First-principles data

Task: estimate the DFT-PBE result for InTi2N [P63/mmc].
Answer: energy of formation -1.08 eV/atom

Q: What does DFT-PBE give for PdPtSi2 [Pmn21]?
A: The density of states within about 0.2 eV of the Fermi level is 0.239 states/eV per atom.

Task: estimate the PET-OMat-S (machine-learned potential) result for Al6Cu2Ru [P-3m1] (remark: without LO-TO splitting).
Answer: top optical phonon 299 cm-1

Task: estimate the GFN1-xTB (tight binding) result for SnGe [P63mc].
Answer: volume 28.3 Å³/atom

Q: What does DFT (LDA) give for α-Mg?
A: The volume is 21.6 Å³/atom.
Measurements on it find a volume of 23.24 Å³/atom (diffraction).

Q: What does DFT-PBEsol give for TeZn (remark: without LO-TO splitting)?
A: The top optical phonon is 184 cm-1.
As measured, it has a highest zone-centre phonon of 176.8 cm⁻¹ (inelastic neutron scattering at room temperature).

Task: estimate the DFT-PBE result for ScTaO4 [P-4m2] (on the lattice of YTaO4) (remark: doubtful).
Answer: mean electron mass 0.70 m_e

Q: What does vdW-DF-cx give for B2 AlIr (remark: without LO-TO splitting)?
A: The top optical phonon is 292 cm-1.

Q: What does r²SCAN+D3(BJ) give for AsGaPTl [P3m1]?
A: The calculated band gap is 0.00 eV.

Task: estimate the GLLB-SC result for Al2AsSb [P-4m2] (uniaxially strained by -2% along [110]).
Answer: calculated band gap 1.40 eV

Task: estimate the DFT-r2SCAN result for MoN2Nb [P-3m1] ((0001) plane strained biaxially by +2%).
Answer: calculated band gap 0.00 eV

Task: estimate the DFT-PBEsol result for CdMnTe2 [Pmmm] (sheared by +3.6% between the [010] and [100] axes).
Answer: mean distance to the nearest neighbour 2.862 Å, shortest distance from Te to its first shell of neighbours 2.862 Å and longest distance from Te to its first shell of neighbours 2.967 Å